{"formula": "Pt2AlO4", "sg": "Fd-3m, #227", "xc": "DFT-r2SCAN", "remark": "doubtful", "near-Fermi-level density of states (DOS, window half-width ≈ 0.4 eV) [states/eV per atom]": 0.984}
{"formula": "TaNBr", "case": "sheet", "xc": "RPBE", "remark": "doubtful", "WF [eV]": 4.73}
{"formula": "ordered Sr0.5Ca0.5O", "sg": "P4/mmm, #123", "xc": "DFT-PBEsol", "remark": "doubtful", "effective mass of electrons [m0]": 0.54}
{"formula": "ordered W0.75Mo0.25S2", "sg": "P-6m2, #187", "xc": "PBE+D3(BJ)", "volume per atom [Å^3/atom]": 17.4}
{"formula": "Fe2Mn", "sg": "I4/mmm, #139", "case": "-4.5% uniaxial deformation along [110]", "xc": "DFT-PBEsol", "remark": "doubtful", "near-Fermi-level density of states (DOS, window half-width ≈ 0.2 eV) [states/eV per atom]": 1.073, "average vF [10⁵ m/s]": 3.229, "spin polarization near the Fermi level [%]": -8.43, "maximum local spin moment [μ_B]": 1.596, "energy relative to the unstrained structure [meV atom⁻¹]": 10.31, "uniaxial stress (tension positive) [GPa]": -6.605}
{"formula": "NaGaSSe", "sg": "R3m, #160", "xc": "r²SCAN+D3(BJ)", "formation enthalpy [eV atom⁻¹]": -0.97}
{"formula": "ordered GeSe0.75Te0.25", "sg": "Pm, #6", "case": "(001) biaxial strain, ε = -1.2%", "xc": "HSE06@PBE", "calculated energy band gap [eV]": 0.74}
{"formula": "ordered Ba0.5Ca0.5ZrO3", "sg": "P4/mmm, #123", "case": "in the SrCaZr2O6 lattice", "xc": "DFT-PBE", "remark": "doubtful", "hole effective mass (harmonic mean over directions) [m0]": 1.244}
{"formula": "TiBi2AlO6", "sg": "R3", "xc": "DFT-r2SCAN", "calculated energy band gap [eV]": 0.00}
{"formula": "BaCuP", "sg": "P63/mmc, #194", "xc": "DFT-PBE", "formation enthalpy [eV atom⁻¹]": -0.76}
{"formula": "ordered InP0.5As0.5", "sg": "F-43m, #216", "case": "(001) biaxial strain, ε = -1.6%", "xc": "DFT-PBEsol", "theoretical density [g/cm^3]": 5.309, "mean NN distance [Å]": 2.558, "d_min(As–first shell) [Å]": 2.585, "d_max from As to its first coordination shell [Å]": 2.605, "relative change in the (001) interplanar spacing [%]": 1.767}
{"formula": "AlBP2", "sg": "P-6m2, #187", "case": "pressurized to 3 GPa", "xc": "PBE+D3(BJ)", "near-Fermi-level density of states (DOS, window half-width ≈ 0.4 eV) [states/eV per atom]": 0.291}
{"formula": "Fe2CoNi", "sg": "Fm-3m", "xc": "DFT-PBEsol", "near-Fermi-level density of states (DOS, window half-width ≈ 0.2 eV) [states/eV per atom]": 1.452, "average vF [10⁵ m/s]": 2.012, "spin polarization near the Fermi level [%]": -79.69, "maximum local spin moment [μ_B]": 2.693}
{"formula": "NiAs-type NiBi", "xc": "PET-OMAD-S (machine-learned potential)", "volume per atom [Å^3/atom]": 18.9}
{"formula": "GaAlNP", "sg": "Cm, #8", "case": "-3% biaxial (010) strain at constant perpendicular cell length", "xc": "r²SCAN+D3(BJ)", "calculated energy band gap [eV]": 0.88}
{"formula": "cubic BaZrO3", "case": "in the SrZrO3 lattice", "lab value": "unstrained BaZrO3 (cubic perovskite, Pm-3m): band gap = 4.8 eV (powder, UV-visible spectroscopy)", "xc": "GW (G₀W₀@PBEsol)", "calculated energy band gap [eV]": 4.88}
{"formula": "rock-salt NaBr", "case": "pressurized to 6 GPa", "lab value": "NaBr (Fm-3m) at ambient pressure: band gap = 7.4 eV", "xc": "DFT-r2SCAN", "calculated min. direct gap [eV]": 5.712}
{"formula": "WSeTe", "case": "two-dimensional crystal", "xc": "LAK", "VBM depth below vacuum [eV]": 4.88}
{"formula": "CdSnSi2O6", "sg": "C2/c, #15", "case": "(001) biaxial strain, ε = +1.2%", "xc": "SevenNet-l3i5 (machine-learned potential)", "volume per atom [Å^3/atom]": 13.6}
{"formula": "cubic SrSnO3", "sg": "Pm-3m, #221", "lab value": "SrSnO3 (perovskite, Pnma): optical gap = 4.06 eV", "xc": "optB88-vdW", "calculated energy band gap [eV]": 0.57}
{"formula": "HfSSe", "case": "sheet", "xc": "MS2", "hole effective mass (harmonic mean over directions) [m0]": 0.216}
{"formula": "Hf2CN", "sg": "R-3m, #166", "xc": "DFT-PBEsol", "lowest ω_opt(Γ) (< 0 if imaginary) [cm⁻¹]": 126.5}
{"formula": "Mn3Ni3BiP2", "sg": "P-6", "xc": "SevenNet-l3i5 (machine-learned potential)", "bulk elastic modulus [GPa]": 105}
{"formula": "ZrSeTe", "case": "sheet", "xc": "DFT-PBEsol", "remark": "doubtful: it includes the strain energy of another functional's geometry", "formation enthalpy [eV atom⁻¹]": -1.07}
{"formula": "K2CoI4", "sg": "P21/m", "xc": "DFT-PBEsol", "maximum local spin moment [μ_B]": 2.223}
{"formula": "cubic SrTiO3", "sg": "Pm-3m, #221", "lab value": "smallest direct gap = 3.75 eV (cubic perovskite, Γ-Γ)", "xc": "DFT-HSE06", "calculated min. direct gap [eV]": 3.623}
{"formula": "monoclinic HfO2", "sg": "P21/c", "case": "+0.5% biaxial strain in the (010) plane", "xc": "DFT-PBE", "effective mass of electrons [m0]": 1.44}
{"formula": "Zr3Al3C5", "sg": "P63/mmc, #194", "xc": "DFT-r2SCAN", "volume per atom [Å^3/atom]": 12.2}
{"formula": "MgAl2S2Se2", "sg": "R-3m, #166", "case": "(0001) biaxial strain, ε = -1.6%", "xc": "MACE-MPA-0+D3(BJ) (machine-learned potential)", "volume per atom [Å^3/atom]": 21.7}
{"formula": "Cs2PbSnI6", "sg": "Pmc21, #26", "case": "(001) biaxial strain, ε = -0.75%", "xc": "DFT (LDA)", "energy relative to the unstrained structure [meV atom⁻¹]": 0.366, "average in-plane normal stress (+ tensile, − compressive) [GPa]": -0.181}
{"formula": "NiPt3Si4", "sg": "Pm", "xc": "MACE-MPA-0 (machine-learned potential)", "shear modulus (VRH average) [GPa]": 71.05, "polycrystalline Young's modulus (Hill) [GPa]": 188.2, "Voigt-Reuss-Hill Poisson ratio ν_VRH": 0.325, "longitudinal acoustic velocity (polycrystalline average) [km/s]": 5.026, "polycrystalline transverse sound velocity [km/s]": 2.561, "θD from elastic constants [K]": 350.4}
{"formula": "Al3As2Sb", "sg": "P3m1, #156", "xc": "PET-OMAD-S (machine-learned potential)", "volume per atom [Å^3/atom]": 24.9}